MnAs [Pnma]
functional: GGA-PBEsol
ρ: 7.952 g/cm^3
average nearest-neighbour interatomic distance: 2.331 Å
lattice parameter along the a axis: 5.406 Å
unit cell dimension b: 3.366 Å
c: 5.962 Å
average nearest-neighbor distance at the 8-coordinate As site: 2.535 Å
expt.: MnAs (P63/mmc): density 6.17 g/cm³ (powder, 293 K)

Ag4Sb [C2/m]
functional: GGA-PBEsol
B0: 102 GPa

TaSn₄S₆Se₄ [P3m1]
functional: rev-vdW-DF2
cell volume per atom: 23.5 Å^3/atom

C₄O₆ [P2₁/c]
functional: rVV10
remark: doubtful
directional harmonic mean hole mass ⟨1/mh*⟩⁻¹: 5.105 m_e

PtNiAl₂ [P4/mmm], P4/mmm order with 67% unlike pairs
functional: GGA-PBEsol
cell volume per atom: 13.2 Å^3/atom

Ba₃Al₂In₄ [C2/m], at 6 GPa
functional: HSE
cell volume per atom: 28.3 Å^3/atom

Co₄Ru₅ [I4/mmm], +1% uniaxial strain along [110]
functional: r²SCAN
theoretical bandgap: 0.00 eV

Co3Sn2S2 [R-3m], -1.5% biaxial strain in the (10-10) plane, other dimensions held
functional: GGA-PBEsol
theoretical bandgap: 0.00 eV
expt.: unstrained Co3Sn2S2 (R-3m): band gap 0 eV (metallic, no gap)

chlorine [Cmce]
functional: SevenNet-l3i5 (machine-learned potential)
remark: doubtful: it includes the strain energy of another functional's geometry
energy relative to the P21/c phase: -5.68 meV/atom

BaFeRhO₆ [P312], at 4.5 GPa
functional: LDA
cell volume per atom: 12.8 Å^3/atom

InGa₂Sc₃N₆ [Amm2], -2% biaxial strain in the (001) plane
functional: r²SCAN
theoretical bandgap: 0.79 eV

C8H4Cl2N2 [C2/c], at 2 GPa
functional: HSE06+D3(BJ)
theoretical smallest valence-to-conduction band gap at the same k-point: 3.392 eV